With r2SCAN+rVV10, we obtain for Ag2MgGeS4 (space group I-4) an atomic volume of 22 Å3/atom. Calculations on NaAlTe$_2$ (space group I4/mcm) with r2SCAN yield an atomic volume of 29 Å3/atom. Calculations on Ba$_2$SrIr (space group Immm) with r2SCAN yield an atomic volume of 47 Å3/atom. With r2SCAN, we obtain for double perovskite Sr$_2$NdRuO$_6$ an atomic volume of 14 Å3/atom. Calculations on Li$_2$B$_2$S$_5$ (space group Cmcm) with r2SCAN+rVV10 yield an atomic volume of 19 Å3/atom. As measured, it has a volume of 19.45 Å³/atom (diffraction). With r2SCAN+rVV10, we obtain for ordered MgTe$_{0.25}$Se$_{0.75}$ (space group R$\bar{3}$m) an atomic volume of 22 Å3/atom. Calculations on rock-salt holmium monosulfide with r2SCAN+rVV10 yield an atomic volume of 20 Å3/atom. As measured, HoS (Fm-3m) has a volume of 20.10 Å³/atom (diffraction). With r2SCAN, we obtain for Ba(N3)Cl (space group P21/m) an atomic volume of 19 Å3/atom.